- Br5Ge2Li (C2/m): a fit to the RPA's screening (on r2SCAN's bands) inverse range of the screening 1.15 Å⁻¹
- B4C3RuSi3 (P3m1), (01-12) surface: r²SCAN surface energy 2.70 J/m²
- ScW3C (P4/mmm): r2SCAN, intrinsic part, bands filled at 300 K spin Hall conductivity in r2SCAN with the spin along its own flow 296 ħ/e S/cm, spin Hall conductivity in r2SCAN -582 ħ/e S/cm
- N5Ta4 (I4/m): r²SCAN volume 11.2 Å³ per atom
- AlO6SiSr2 (Fm-3m): r²SCAN volume 10.4 Å³ per atom
- AgInTi (F-43m): HSE06 computed band gap 0.22 eV
- KP2PdRb (Cmc21), (111) surface: r2SCAN+rVV10 (remark: may be polar) surface energy 0.55 J/m²
- Ru3Si4Zn (P-4n2): HSE06 computed band gap 0.90 eV
- Si2Zr (P42/nmc), (113) surface: r²SCAN surface energy 1.66 J/m²
- GeLu3S2 (C2/c): r²SCAN volume 20.9 Å³ per atom
- Mg2N6Ti3W (R3m): r²SCAN volume 9.7 Å³ per atom
- BaNb6O21Rb6Sn (R3): r2SCAN, of the electrons alone, at long wavelengths birefringence 0.071, refractive index 2.208
- Cs4Pb3Sn (P-43n): r²SCAN energy of formation -0.41 eV per atom
- BaPd (P63/mmc): r²SCAN energy of formation -0.59 eV per atom
- AlGe5Ni3Zn (Immm): r2SCAN, quasi-harmonic to first order mean linear thermal expansion at 300 K by r2SCAN 15.1 10⁻⁶/K, mean linear thermal expansion from 300 to 1000 K by r2SCAN 15.9 10⁻⁶/K, mean Grüneisen parameter at 300 K by r2SCAN 1.99, thermal pressure coefficient at 300 K by r2SCAN 5.29 MPa/K
- HgNiO2 (R-3m), temperature: 300: Boltzmann equation in r2SCAN+U (remark: without scattering by spins) mean lattice thermal conductivity in r2SCAN+U at 300 K 21.3 W/(m K), lattice thermal conductivity in its worst direction at 300 K by the Boltzmann equation in r2SCAN+U 17.15 W/(m K), ratio of the best direction's lattice thermal conductivity to the worst's at 300 K by the Boltzmann equation in r2SCAN+U 1.72
- wurtzite AlN (P63mc): an optimally tuned hybrid (PBE-based) computed excess of the least direct gap over the band gap, by the optimally tuned hybrid 0.00 eV, tuned share of exact exchange at short range 30.0 %, spread of the Wannier function that it's tuned on 1.29 Å²
- Al3CaF12NO2 (Cmcm): r2SCAN+rVV10 density 2.44 g/cm³, energy above competing phases 24 meV/atom, cohesive energy 5.05 eV/atom
- IrNaSe2 (P63/mmc): r2SCAN+rVV10 bulk modulus 69 GPa
- monoclinic LaO4Ta: r²SCAN lattice thermal conductivity in its best direction at 300 K by the Boltzmann equation in r2SCAN 4.19 W/(m K)
- AlCo2Rh3S6Se2 (R-3m): HSE06 computed least direct gap 1.41 eV
- LiBe5NOF12 (P1): the Bethe-Salpeter equation for an X-ray absorption spectrum (on r2SCAN's bands) cross-section at the first peak of the O K edge by the Bethe-Salpeter equation 9.18 Mb
- PbF2 (Fm-3m), (111) surface: r2SCAN+rVV10 ionization potential 6.68 eV
- OsS2 (Pa-3), temperature: 300, mass of: S, mass: 4.0: Boltzmann equation in PET-MAD, on a structure that the potential relaxed and DFT didn't, with S's mass set to 4 share of the lattice thermal conductivity that is tunnelling between modes at 300 K by the Boltzmann equation in a learned potential, with one element's mass changed 0.49 %, share of the heat-carrying phonons' scattering that is by four-phonon collisions at 300 K by the Boltzmann equation in a learned potential, with one element's mass changed 2.1 %, free path beyond which half of the heat is carried at 300 K by the Boltzmann equation in a learned potential, with one element's mass changed 341.8 nm, lattice thermal conductivity along a at 300 K by the Boltzmann equation in a learned potential, with one element's mass changed 71.27 W/(m K), lattice thermal conductivity along b at 300 K by the Boltzmann equation in a learned potential, with one element's mass changed 71.27 W/(m K), lattice thermal conductivity along c at 300 K by the Boltzmann equation in a learned potential, with one element's mass changed 71.27 W/(m K)
- O3RbTa (R3m): r²SCAN volume 13.3 Å³ per atom [measured: O3RbTa (C2/m): volume 16.53 Å³/atom (diffraction)]
- AlCaGa2N3O (P63mc), temperature: 300: Boltzmann equation in r2SCAN mean lattice thermal conductivity at 300 K by the Boltzmann equation in r2SCAN 46.56 W/(m K), lattice thermal conductivity in r2SCAN at 300 K in the worst direction 28.1 W/(m K), ratio of the best direction's lattice thermal conductivity to the worst's at 300 K by the Boltzmann equation in r2SCAN 1.98, mean width of the phonons, as a share of their frequency, at 300 K by the Boltzmann equation in r2SCAN 0.50 %, share of the lattice thermal conductivity that is tunnelling between modes at 300 K by the Boltzmann equation in r2SCAN 0.00 %
- Sc3ZnAl7Ge (Pmmm), (001) surface: r²SCAN surface energy 1.29 J/m²
- Ba3O12SrZr4 (P42/nmc): r²SCAN (remark: without LO-TO splitting) top optical phonon 795 cm⁻¹
- AsB4P3 (I-42m): r²SCAN shear modulus 164 GPa, Young's modulus 368 GPa
- MgO6Sb2 (P42/mnm), (100) surface: r²SCAN surface energy 1.47 J/m²
- BiAl2S4 (P4/nnc), (210) surface: r2SCAN+rVV10 surface energy 0.48 J/m²
- Be3Ni (Fm-3m), spin-orbit: if heavy: linear response in r2SCAN electron-phonon coupling λ 0.51